First-principles data

Experiment gives unstrained GaPO4 (P3121) a volume of 12.74 Å³/atom (293 K, diffraction).
Q: What does MACE-MPA-0 (machine-learned potential) give for GaPO4 (I-4, No. 82) (+2.4% [110] uniaxial strain)?
A: The volume per atom is 16.3 Å³/atom.

In the lab, unstrained RbZn4As3 (P4/mmm) shows a volume of 22.52 Å³/atom (200 K, diffraction).
Q: What does CHGNet 0.3.0+D3(BJ) (machine-learned potential) give for RbZn4As3 (P4/mmm, No. 123) (-1.6% [110] uniaxial strain)?
A: The volume per atom is 21.5 Å³/atom.

Q: What does optB88-vdW give for As2Te2ClI (P3m1, No. 156)?
A: The volume per atom is 30.6 Å³/atom.

Task: estimate the PBEsol result for TaRuCoAl (P4mm, No. 99) (under biaxial strain of -0.75% in the (001) plane).
Answer: volume per atom 13.5 Å³/atom

Task: estimate the r2SCAN result for VIrSi2 (Pmc2_1, No. 26).
Answer: volume per atom 13.4 Å³/atom

Experiment gives unstrained LaAlO3 (Pm-3m) a volume of 11.08 Å³/atom (diffraction).
Q: What does PBEsol give for cubic perovskite LaAlO3 (-2% [110] uniaxial strain)?
A: The volume per atom is 10.6 Å³/atom.

Measurements on unstrained TiS2 (C2/m) find a volume of 39.12 Å³/atom (diffraction).
Task: estimate the PET-OMAD-S+D3(BJ) (machine-learned potential) result for cubic TiS2 (Fd-3m) (+2.25% biaxial strain in the (001) plane).
Answer: volume per atom 17.7 Å³/atom

Task: estimate the r2SCAN result for SnSeO5 (Pnma, No. 62).
Answer: volume per atom 16.3 Å³/atom

Q: What does LDA give for InAl2As2P (P3m1, No. 156)?
A: The volume per atom is 23.1 Å³/atom.

Q: What does rev-vdW-DF2 give for AgInClBr (Amm2, No. 38) (-1% [100] uniaxial strain)?
A: The volume per atom is 27.8 Å³/atom.

Task: estimate the PBE result for HfZrSe4 (P2_1/m, No. 11).
Answer: volume per atom 23.6 Å³/atom

Task: estimate the PET-MAD-S 1.6 (machine-learned potential) result for NbMo3N4 (C2/m, No. 12) (under biaxial strain of +0.5% in the (010) plane).
Answer: volume per atom 10.3 Å³/atom

Q: What does PET-OMAD-S (machine-learned potential) give for Pt2GeSi (Pmc2_1, No. 26)?
A: The volume per atom is 15.5 Å³/atom.

Task: estimate the PBE+D3(BJ) result for GeSiO4 (C2, No. 5) (-1.5% [001] uniaxial strain).
Answer: volume per atom 15.2 Å³/atom

Q: What does PBEsol give for GeSb2Se4 (I-4m2, No. 119) (under 4.5 GPa pressure)?
A: The volume per atom is 23.7 Å³/atom.

Task: estimate the PET-OMat-S (machine-learned potential) result for B2 CoAl (Pm-3m) (+1% biaxial strain in the (001) plane).
Answer: volume per atom 11.7 Å³/atom

Task: estimate the PBEsol result for Co3Pd (P-6m2, No. 187).
Answer: volume per atom 11.6 Å³/atom

Task: estimate the PET-MAD-S 1.6 (machine-learned potential) result for MgCdC12 (P6/mmm, No. 191) (under 10 GPa pressure).
Answer: volume per atom 10.3 Å³/atom

When Zr3N4 (I-43d) is measured, the volume is 10.94 Å³/atom (diffraction).
Task: estimate the PBE result for Zr3N4 (Fd-3m, No. 227).
Answer: volume per atom 13.7 Å³/atom

Task: estimate the SevenNet-l3i5 (machine-learned potential) result for Fe4Ni3 (Immm, No. 71) (under biaxial strain of -1.2% in the (001) plane).
Answer: volume per atom 11.2 Å³/atom

In the lab, HfRu (Pm-3m) shows a volume of 16.90 Å³/atom (diffraction).
Task: estimate the LDA result for CsCl-type HfRu.
Answer: volume per atom 16.1 Å³/atom

Q: What does rigid-ion Morse (force field) give for MgZn2O3 (Imm2, No. 44) (-1.2% [001] uniaxial strain)?
A: The volume per atom is 11.8 Å³/atom.

Q: What does PET-OMAD-S (machine-learned potential) give for VMoN2 (P-6m2, No. 187)?
A: The volume per atom is 9.1 Å³/atom.

Task: estimate the LDA result for LaSiGeNbO8 (I-4m2, No. 119).
Answer: volume per atom 11.9 Å³/atom